Simulation summary

We ran r²SCAN on CSi3 (#6) and found that its density of states within about 0.4 eV of the Fermi level is 0.165 states/eV per atom. We ran PBE on C14 Laves phase TiFe2 (P63/mmc) (+1.2% uniaxial strain along [0001]) (remark: doubtful) and found that its mean transverse strain is -0.300 %. When rocksalt SrTe is calculated with r²SCAN, the density is 4.731 g/cm³, the mean distance to the nearest neighbour is 3.355 Å, the lattice constant a is 6.711 Å and the mean distance from the Te site to its 6 nearest neighbours is 3.355 Å. As measured, it has a density of 4.83 g/cm³ (rock-salt) and a = 6.66 Å (cF8). We ran PET-OMat-S (machine-learned potential) on Fe2Co3Ni3 (P4mm) and found that its bulk modulus is 173 GPa. When CoNiAl2 (P21) is calculated with PBEsol, the volume is 11.9 Å³ per atom. We ran HSE06@PBE on ordered AlP0.5As0.5 (#156) (+3% uniaxial strain along [0001]) and found that its computed band gap is 1.78 eV. We ran PBE on zirconium lead oxide (ZrPb2O6) (#21) (remark: doubtful) and found that its mean electron effective mass is 1.83 electron masses. We ran r²SCAN on cubic BaZrO3 (#221) (+2% biaxial strain in the (110) plane, other dimensions held) and found that its computed band gap is 3.59 eV. In experiments on unstrained BaZrO3 (cubic perovskite, Pm-3m), the band gap is 4.74 eV (UV-visible transmittance). We ran SevenNet-0 (machine-learned potential) on cobalt nickel silicide (CoNi4Si10) (#166) (+0.75% uniaxial strain along [0001]) and found that its volume is 13.3 Å³ per atom. When the La-Sn compound La2Sn (#194) is calculated with PET-OMat-S (machine-learned potential), the lowest optical phonon at the zone centre (negative if imaginary) is 59.34 cm⁻¹. When HfSiO4 (#109) is calculated with PBE, the density is 7.191 g/cm³, the mean distance to the nearest neighbour is 1.819 Å, the lattice constant a is 6.453 Å, the lattice constant c is 6.002 Å and the mean distance from the Hf site to its 6 nearest neighbours is 2.067 Å. In the lab, HfSiO4 (tetragonal, I41/amd) shows a density of 7 g/cm³ (298 K). When InAlPAs (#25) (at 1 GPa) is calculated with PBE+D3(BJ), the computed smallest direct gap is 1.147 eV. We ran PBE on ZrSi5N8 (I-4) (-1.6% uniaxial strain along [100]) and found that its volume is 10.7 Å³ per atom. When ordered CdSe0.5Te0.5 (#156) (+3% biaxial strain in the (0001) plane, other dimensions held) is calculated with PBEsol, the mean distance to the nearest neighbour is 2.723 Å, the shortest distance from Se to its first shell of neighbours is 2.666 Å and the longest distance from Se to its first shell of neighbours is 2.741 Å. When MgZn2S2Se (#156) is calculated with revPBE, the formation energy is -0.94 eV per atom. When cubic CsO4Cl is calculated with PBE, the volume is 22.0 Å³ per atom. When it is measured, the volume is 21.01 Å³/atom (diffraction).